Simulation summary

At the rev-vdW-DF2 level, a 2D sheet of CrOCl [Pmmn] (1L nanosheet) shows a formation enthalpy of -1.7 eV atom⁻¹.

At the DFT-LDA level, a neutral O interstitial in B-Ta2O5 [C2/c] (28-atom cell, Ta-rich) (remark: doubtful: it includes the strain energy of another functional's geometry) shows a ΔEf of 5.6 eV.

According to LDA (VWN), BiSbSTe2 [R3m] has an electron effective mass of 0.20 m_e.

According to PET-OMat-S (machine-learned potential), neutral V_P in AlP [Imm2] (-1% biaxial (110) strain, 32-atom supercell, Al-rich conditions) has a ΔEf of 2.4 eV.

At the MS2 level, InGaSe2 [P4/mmm] shows a DOS near EF (about ±0.4 eV) of 0.379 states/eV per atom.

At the DFT (PBE) level, a 2D sheet of Ga2SeS (remark: doubtful) shows an ionization potential of 6.1 eV.

According to rVV10, Se_Cl in FeOCl [P2/c] (substituted fraction x = 1/12) has a length of lattice vector a of 3.403 angstrom, a lattice constant b of 7.808 angstrom, a cell length c of 4.957 angstrom, an average distance from the impurity site to the 2 nearest atoms of 2.337 angstrom and a relative change in volume per atom of -0.082 %.

At the PBE+D3(BJ) level, a 2D sheet of Fe2AsCl [P4mm] (1L nanosheet) shows a net magnetization of 1.2 μ_B/atom.

According to PET-OMat-S (machine-learned potential), SnSi2Ge3N8 [Pm] has an isotropic shear modulus μ (Hill approximation) of 65.85 GPa, a Hill Young's modulus EH of 173.3 GPa, a frequency of the highest optical mode at Γ in the computed cell of 960.1 cm^-1 and a mixing enthalpy with respect to P-6 Sn3Ge3N8 and P-6 Si3Ge3N8 of 56.15 meV/atom.

According to r2SCAN meta-GGA, the (10-10) facet of HfZrN2 [R-3m] (thickness t = 4.6 Å) (remark: doubtful: it includes the strain energy of another functional's geometry) has a surface energy γ of 2.7 J m-2.

According to PET-OMat-S (machine-learned potential), Ta2VC3 [P-3m1] has a K0 of 298 GPa.

According to PET-OMat-S+D3(BJ) (machine-learned potential), Ba_Cs in CsKAgGaF6 [F-43m] (substituted fraction x = 1/4) has a substitution energy E_sub of -1.9 eV.

At the DFT (PBEsol) level, a neutral Sc vacancy (site 2 of 2) in Sc4InN5 [R-3m] (30-atom cell, from the pure elements) shows a ΔEf of 9.7 eV.

At the DFT (PBEsol) level, the (1 0 0) facet of NbSiAs [P4/nmm] (thickness t = 3.5 Å) shows a surface energy γ of 2.0 J m-2.

At the PET-MAD-S 1.6 (machine-learned potential) level, In_Pb in PbCdSSe [R3m] (substituted fraction x = 1/7) shows a substitution energy E_sub of 0.6 eV.

At the DFT (PBE) level, YNbO4 [P2/c] shows a calculated largest eigenvalue gap in the neighborhood of the Fermi level of 3.401 eV and a calculated occupied-unoccupied gap of 3.401 eV. In the lab, YNbO4 (C2/c) shows a band gap of 4.1 eV (powder, absorption edge and luminescence excitation).